Simulation summary

formula & space group & system & theory & remark & result & experimental value \\
\hline
CFe$_2$LaSi$_2$Y & Cm, #8 & uniaxial [010] strain of +2.4% & r²SCAN+SOC & - & electronic density of states near the Fermi level (within about 0.2 eV) 0.440 states/eV per atom & - \\
HfNO$_2$Sc & I2$_1$2$_1$2$_1$, #24 & +1% isotropic strain within the (001) plane & PBEsol & - & electron effective mass 0.62 m0 & - \\
Cu$_2$LaLuNi$_2$ & P$\bar{3}$m1, #164 & - & PBEsol & - & heat of formation -0.26 eV/atom & - \\
BaBrLuTe$_2$ & P4/mmm, #123 & - & r2SCAN & - & theoretical direct band gap 1.673 eV & - \\
K$_3$OsS$_4$ & I4/mmm, #139 & lattice parameters set to Rb$_3$OsS$_4$ values & LDA & - & net spin moment 0.00 Bohr magnetons per atom & - \\
CsI$_6$MnSc & P312, #149 & +1.5% isotropic strain within the (0001) plane & B1WC & - & maximum local spin moment 4.466 μ_B & - \\
CZn$_4$ & Pm$\bar{3}$m, #221 & - & PBEsol & - & cell volume per atom 13.9 A^3/atom & - \\
ordered W$_{0.5}$Mo$_{0.5}$S$_3$ & P3m1, #156 & - & PET-OMAD-S (machine-learned potential) & - & cell volume per atom 25.9 A^3/atom & - \\
AlAu$_3$ & Immm, #71 & - & MACE-MPA-0 (machine-learned potential) & doubtful: it relaxed to a cell whose proportions differ from the given one's by over 8% & cell volume per atom 17.3 A^3/atom & - \\
Cu$_3$S$_4$Sb & P$\bar{4}$3m, #215 & -3% isotropic strain within the (110) plane & r2SCAN & - & electronic density of states near the Fermi level (within about 0.2 eV) 0.166 states/eV per atom; strain energy E$_s$ 2.696 meV atom⁻¹; mean in-plane stress σ$_∥$ (positive = tensile) -1.292 GPa & - \\
Pt2Pd5 & C2/m & -2% biaxial strain in the (001) plane & r2SCAN & - & maximum first-shell bond length around palladium 2.859 Å; relative change in the (001) interplanar spacing 3.020 % & - \\
Cr$_5$GaV$_6$ & Immm, #71 & - & r2SCAN & - & heat of formation -0.02 eV/atom & - \\
Cd$_2$In$_3$TaZn & C2/m, #12 & - & HSE06 & - & heat of formation 0.06 eV/atom & - \\
antiperovskite InNSc$_3$ & Pm$\bar{3}$m, #221 & under 4.5 GPa pressure & PET-OMAD-S (machine-learned potential) & - & cell volume per atom 16.6 A^3/atom & InNSc3 (Pm-3m) at ambient pressure: volume = 17.60 Å³/atom (diffraction) \\
Be$_3$Ge$_4$MgP$_8$ & C2, #5 & -2.25% biaxial strain in (001), no Poisson relaxation & r2SCAN & - & orientationally averaged effective hole mass (harmonic average) 0.317 m0; mean in-plane stress σ$_∥$ (positive = tensile) -5.222 GPa & - \\
TcPdO4 & P21/c & -1.5% biaxial strain in the (001) plane & r2SCAN & - & theoretical E$_g$ 0.00 eV & - \\
FeGe$_2$LuZr & C2/m, #12 & lattice parameters set to ScZrFeGe$_2$ values & PBEsol & - & electronic density of states near the Fermi level (within about 0.2 eV) 0.680 states/eV per atom & - \\
Co$_5$Zr & P6/mmm, #191 & - & RPA@PBEsol & doubtful: it includes the strain energy of another functional's geometry & energy per atom referenced to the F$\bar{4}$3m structure 44.55 meV atom⁻¹ & - \\
W2Co3Al3 & P4mm & - & PBEsol & - & cell volume per atom 12.9 A^3/atom & - \\
CuLa$_2$O$_6$Pd & R$\bar{3}$, #148 & - & r2SCAN & - & cell volume per atom 12.2 A^3/atom & - \\
BiCu$_2$LaO$_2$Se$_2$ & Cmm2, #35 & - & SevenNet-0 (machine-learned potential) & without LO-TO splitting & top zone-centre optical mode 464 cm⁻¹ & - \\
LiAg2InCl6 & R3 & on the lattice of LiAg2BiCl6 & r²SCAN-L & - & electron effective mass 0.45 m0 & - \\
ClH$_3$Sn & Cmc2$_1$, #36 & - & HSE06+D3 & - & theoretical direct band gap 5.905 eV; orientationally averaged effective hole mass (harmonic average) 1.654 m0 & - \\
AgAl$_6$Co$_6$Ni$_2$ & Fmmm, #69 & - & LDA & - & net spin moment 0.43 Bohr magnetons per atom & - \\